compound & space group & case & functional & remark & result & measured \\
\hline
tausonite (strontium titanate) & - & - & RPBE & - & calculated direct band gap 2.224 eV & smallest direct gap 3.75 eV (perovskite, ellipsometry) \\
Pt3SSe3Te2 & P3m1 & +0.5% biaxial strain in the (0001) plane & PBE+D3(BJ) & - & E_strained − E_unstrained 0.533 meV/atom; average in-plane stress (σxx + σyy)/2 (tensile > 0) 0.835 GPa & - \\
HfGaN2F & P-6m2 & - & PET-MAD-S 1.6 (machine-learned potential) & - & enthalpy of formation -1.39 eV per atom & - \\
LiNbO3-type lithium tantalate & - & started as R3c & PBE0@PBE & - & calculated energy band gap 6.26 eV & band gap 4.7 eV \\
ordered Ge0.25Si0.75 & R3m & +2% biaxial strain in the (0001) plane & DFT (LDA) & - & E_strained − E_unstrained 10.51 meV/atom; average in-plane stress (σxx + σyy)/2 (tensile > 0) 4.062 GPa & - \\
ordered Ge1.5Si1.5N4 & C2 & - & HSE06@PBE & - & calculated energy band gap 4.33 eV & - \\
anti-CdI2-type tantalum hemicarbide & - & -0.5% biaxial strain in the (0001) plane & DFT (LDA) & - & cell volume per atom 13.3 Å^3/atom & unstrained Ta2C (P-3m1): volume 13.77 Å³/atom (293 K, diffraction) \\
AlGaInP3 & P3m1 & +1% biaxial strain in the (0001) plane & DFT-PBEsol & - & a 3.991 Å; cell parameter along the c axis 9.672 Å; theoretical density 3.788 g/cm^3; mean NN distance 2.392 Å; shortest bond length from Ga to its first coordination sphere 2.367 Å; longest Ga bond length in the first coordination shell 2.419 Å & - \\
CaPb3 & Pm-3m & - & AM05 & - & minimum optical phonon frequency ω_min at the Γ point (imaginary modes negative) 36.47 1/cm & - \\
AlB5N6 & R32 & +0.8% uniaxial strain along [11-20] & PBE+D3(BJ) & doubtful & effective mass of electrons 1.02 m_e & - \\
Mo2W2Ta & Cm & +1.12% shear strain between [010] and [100] & DFT-PBEsol & - & density of electronic states g(E) within roughly 0.2 eV on either side of the Fermi level 0.422 states/eV per atom; E_strained − E_unstrained 0.747 meV/atom; shear stress σs 1.319 GPa & - \\
HfCoNiSi2 & I-4m2 & - & PET-OMat-S (machine-learned potential) & - & bulk modulus B 179 GPa & - \\